NiFeBr$_{4}$, freestanding sheet; WC; average DOS within approximately ±0.2 eV of the Fermi level 1.218 states/eV per atom; spin polarisation near the Fermi level -37.25 %; max. atomic spin moment m$_{s}$ 3.503 μB
Li2PtH4 (space group I4/mmm); hybrid DFT (HSE06); calculated minimum direct band gap 3.242 eV
NiTiHf$_{2}$Si$_{4}$ (space group Pm), under +5.4% shear between [100] and [010]; optB86b-vdW; average DOS within approximately ±0.2 eV of the Fermi level 0.565 states/eV per atom
Ge$_{2}$SbSe$_{2}$I$_{3}$ (space group Cmcm); HSE06@PBE; calculated bandgap 1.0 eV
GaInP$_{2}$ (space group Pmn2$_{1}$); GFN1-xTB (tight binding); volume per atom 24 Å³ per atom
B2 AgMg, uniaxially strained by +1.5% along [110]; PBE+SOC; volume per atom 19 Å³ per atom; vs experiment: unstrained AgMg (Pm-3m): volume = 18.16 Å³/atom (diffraction)
Ca4Bi2O (space group I4/mmm); PET-OMat-S (machine-learned potential); B$_{0}$ 44 GPa
La2PbSnO6 (space group R-3); MACE-MPA-0+D3(BJ) (machine-learned potential); B$_{0}$ 83 GPa